Calculated properties

compound; symmetry; theory; result; expt.
skutterudite Os4CeP12; -; r²SCAN+rVV10; spin magnetic moment of Ce 0.53 μ_B; -
Ru2CeSi2; I4/mmm; revPBE+D3; spin magnetic moment of Ce 0.30 μ_B; -
In5CoCe; P4/mmm; HSE06+D3; "spin magnetic moment of Ce 1.05 μ_B; spin magnetic moment of Co 1.76 μ_B"; -
CeTe3; Cmcm; vdW-DF-cx; spin magnetic moment of Ce 0.64 μ_B; -
Ga3Ce3Ge2O10S3; P-62c; PBE; spin magnetic moment of Ce 0.92 μ_B; -
Ru4CeP12; Im-3; MS2; spin magnetic moment of Ce 0.00 μ_B; -
A-type Ce2O3; -; r²SCAN+U; spin magnetic moment of Ce 0.92 μ_B; -
rock salt CeN; -; HSEsol; spin magnetic moment of Ce 0.88 μ_B; -
Tl2CeP2S7; P21/c; rVV10; spin magnetic moment of Ce 0.95 μ_B; -
In5RhCe; P4/mmm; HSE06+D3; spin magnetic moment of Ce 0.99 μ_B; ordered moment = 0.8 μB (for Ce, approximate value)
CsCeCdSe3; Cmcm; PBE+D3; spin magnetic moment of Ce 0.99 μ_B; -
MoCeO4Cl; Pc; optB88-vdW; "spin magnetic moment of Ce 0.81 μ_B; spin magnetic moment of Mo 0.07 μ_B"; -
skutterudite Ru4CeSb12; -; PBE; spin magnetic moment of Ce 0.65 μ_B; -
CeRhAs; Pnma; HSEsol; spin magnetic moment of Ce 0.96 μ_B; -
CeCo3B2; P6/mmm; vdW-DF3-opt2; "spin magnetic moment of Ce 0.00 μ_B; spin magnetic moment of Co 0.00 μ_B"; -
CeB4; P4/mbm; rVV10; spin magnetic moment of Ce 0.00 μ_B; -
CeCu2Si2; I4/mmm; HSE06+D3; spin magnetic moment of Ce 0.95 μ_B; ordered moment = 0.1 μB (for Ce, spin-density wave, stoichiometric, approximate, neutron scattering)
CeS; Fm-3m; BEEF-vdW; spin magnetic moment of Ce 1.01 μ_B; ordered moment = 0.57 μB (cubic, for Ce, 4.2 K)
NiCeC2; Amm2; revPBE+D3; spin magnetic moment of Ce 0.28 μ_B; ordered moment = 0.25 μB (orthorhombic NiCeC2 type, for Ce, neutron diffraction)
tetragonal CeC2; -; vdW-DF3-opt2; spin magnetic moment of Ce 0.00 μ_B; ordered moment = 1.74 μB (tetragonal, for Ce, 4.2 K)
wakefieldite (VCeO4); -; B3LYP; spin magnetic moment of Ce 0.95 μ_B; -
CePO4; P21/c; optB86b-vdW; spin magnetic moment of Ce 0.94 μ_B; -
In3Ce; Pm-3m; HSE06+D3; spin magnetic moment of Ce 1.00 μ_B; ordered moment = 0.65 μB (AuCu3 type, for Ce)
cubic Laves phase Al2Ce; -; AM05; spin magnetic moment of Ce 0.63 μ_B; ordered moment = 0.63 μB (for Ce, average ordered moment, modulated structure)